Calculated properties

* PdAuF6 (space group No. 2): r²SCAN unsigned on-site spin magnetic moment (Au, w/ SOC) 0.48 μB
* Y2Au6Zn (space group No. 164): r²SCAN Drude plasma frequency 5.12 eV, root mean square (RMS) electron velocity on the Fermi surface 7.41 ×10⁵ m/s, resistivity–mean free path product (ρλ) 14.7 ×10⁻¹⁶ Ω m², ω_p,min 4.83 eV, max. plasma freq. 5.26 eV, electrical resistivity times electron mean free path (ρ·λ) for transport along the best axis 14.2 ×10⁻¹⁶ Ω m²
* Sr2O(CN2) (space group No. 166): r²SCAN shifted to the HSE06 gap ordinary-ray index of refraction at a wavelength of 589 nm 1.72, refractive index for 589 nm light polarised parallel to the c-axis 2.08
* Sc2MgAg2 (space group P4/mbm): r²SCAN abs. cross section per particle volume (small sphere in water, 400–700 nm) 28 μm²/μm³, abs. cross section per particle volume (small sphere in water, 700–1350 nm) 5.9 μm²/μm³
* MgAs4 (space group No. 92): r²SCAN average electron effective mass 1.30 m_e
* C8H9N3O3 (space group P21): r²SCAN+rVV10 volume per atom 9.0 Å3/atom; vs experimental value: volume 9.60 Å³/atom (173 K, diffraction)
* C12H9ClMnN8 (space group No. 2): r²SCAN+rVV10 bulk-to-shear modulus ratio 2.86, longitudinal speed of sound 3.15 km/s, shear sound velocity 1.54 km/s, mean sound velocity v_m 1.73 km/s, T_D 231 K, minimum lattice thermal conductivity 0.70 W/mK
* Zr8C5N3 (space group No. 166): r²SCAN Fermi-level DOS projected onto Zr 4d orbitals (per eV per Zr atom) 0.31, Fermi-level DOS projected onto C 2p orbitals (per eV per C atom) 0.13, Fermi-level DOS projected onto N 2p orbitals (per eV per N atom) 0.12
* Ca2Rh2Al3 (space group No. 12): r²SCAN shear modulus of elasticity 39.7 GPa, tensile modulus 101 GPa, Poisson's ratio 0.28, density ρ 4.39 g/cc, bulk modulus of elasticity 71.0 GPa, universal anisotropy index A^U 1.4
* K2HgGeSe4 (space group I-42m): HSE06 calculated E_gap 2.37 eV
* frolovite (Ca[B(OH)4]2): HSE06 calculated minimum direct energy gap 7.36 eV, calculated band gap with SOC 7.26 eV
* BaPd2In5 (space group No. 71): r²SCAN C11 97.0 GPa, C12 48.0 GPa, C13 29.7 GPa, C22 114 GPa, C23 50.8 GPa, C33 93.2 GPa
* Na5AsS4Cl2 (space group No. 38): r²SCAN+rVV10 Cl quadrupolar coupling magnitude 3.38 MHz, position of the highest-frequency peak in the chlorine NQR spectrum 1.91 MHz
* La2ScZrO (space group No. 123): r²SCAN zz component of the O electric-field-gradient tensor in its principal axis system -2.13 ×10²¹ V/m², asymmetry parameter η of the O EFG tensor 0.00, O quadrupolar coupling magnitude 1.32 MHz, position of the highest-frequency peak in the oxygen NQR spectrum 0.395 MHz
* X1-Gd2SiO5: r²SCAN C11 217 GPa, C12 104 GPa, C13 107 GPa, C22 147 GPa, C23 125 GPa, C33 241 GPa
* PrNi4Cd (space group No. 216): r²SCAN total moment (4f moments not included) 0.75 μB per formula unit, magnetic polarization J with 4f moments omitted 0.098 T, percent spin polarization at the Fermi level excluding 4f moments -47
* SrPbZn2F8 (space group No. 82): r²SCAN average partial charge on strontium by Bader partitioning 1.74 e, average partial charge on lead by Bader partitioning 1.65 e, average partial charge on zinc by Bader partitioning 1.49 e, average partial charge on fluorine by Bader partitioning -0.79 e
* Ag2In2SiS6 (space group No. 9): HSE06 calculated minimum direct energy gap 2.12 eV, calculated band gap with SOC 2.11 eV; vs experimental value: band gap 2.41 eV (monoclinic), optical gap 2.06 eV (single crystal, 200 K)
* CsRbGeI4 (space group No. 107): r²SCAN+rVV10 Rb quadrupolar coupling magnitude 3.40 MHz, position of the highest-frequency peak in the rubidium NQR spectrum 1.70 MHz, zz component of the Ge electric-field-gradient tensor in its principal axis system 1.41 ×10²¹ V/m², asymmetry parameter η of the Ge EFG tensor 0.00, Ge quadrupolar coupling magnitude 6.69 MHz, position of the highest-frequency peak in the germanium NQR spectrum 1.12 MHz
* LuPoBr (space group Pmmn): r²SCAN+rVV10 in-plane m_e* 0.54 m_e, DOS effective mass m_d* of the conduction band 1.3 m_e, N_c at 300 K 3.6e+19 cm⁻³, CB1–CB2 separation 0.00 eV, m_h 0.36 m_e, in-plane hole mass 0.25 m_e
* AuRh2Se4 (space group Fd-3m): r²SCAN C11 131 GPa, C12 88.3 GPa, C44 20.0 GPa
* A-site-ordered spinel LiFeCr4O8: r²SCAN+U volume per atom 10.2 Å3/atom
* ZrNb(PO4)3 (space group R3c): r²SCAN shear modulus of elasticity 39.6 GPa, tensile modulus 104 GPa, Poisson's ratio 0.32, density ρ 3.09 g/cc, bulk modulus of elasticity 72.7 GPa, universal anisotropy index A^U 2.7
* Na2AuTeI6 (space group No. 1): r²SCAN+rVV10 shifted to the HSE06 gap principal refractive index at 589 nm (57° from a) 1.83, index of refraction at 26° to the b-axis for a wavelength of 589 nm 3.58, n(589 nm) at 43° from c 3.79
* Ba2In2As3 (space group No. 12): r²SCAN+rVV10 density of states at the Fermi level 0.073 per eV per atom
* C7H20ClO2PSi2 (space group No. 2): r²SCAN+rVV10 bulk-to-shear modulus ratio 2.12, longitudinal speed of sound 3.12 km/s, shear sound velocity 1.68 km/s, mean sound velocity v_m 1.88 km/s, T_D 262 K, minimum lattice thermal conductivity 0.79 W/mK
* Y4AsSe3 (space group Pm-3m): r²SCAN C11 205 GPa, C12 24.5 GPa, C44 28.7 GPa
* LiCe2ScS5 (space group No. 36): r²SCAN magnetization 0.12 T
* Cs2PS5 (space group No. 2): r²SCAN+rVV10 shifted to the HSE06 gap direct-transition absorption onset at α = 1 × 10⁴ cm⁻¹ 3.28 eV, calculated energy difference ΔE (absorption onset minus band gap) 0.04 eV, direct-transition absorption onset at α = 10 × 10⁴ cm⁻¹ 4.16 eV, absorption coefficient at 589 nm from direct transitions 0.00 per μm, ideal solar cell efficiency η (thickness L = 0.5 μm, direct absorption) 2.3 %
* RbKS (space group No. 62): r²SCAN+rVV10 average electron effective mass 0.33 m_e
* Sr5Ga2Sn5 (space group No. 12): r²SCAN NN Ga–Sn separation 2.64 angstrom, minimum Sn–Sn interatomic distance 3.22 angstrom, NN Sr–Ga separation 3.40 angstrom, NN Sr–Sn separation 3.44 angstrom
* Pt2ZrGa (space group No. 63): r²SCAN calculated band gap with SOC 0.00 eV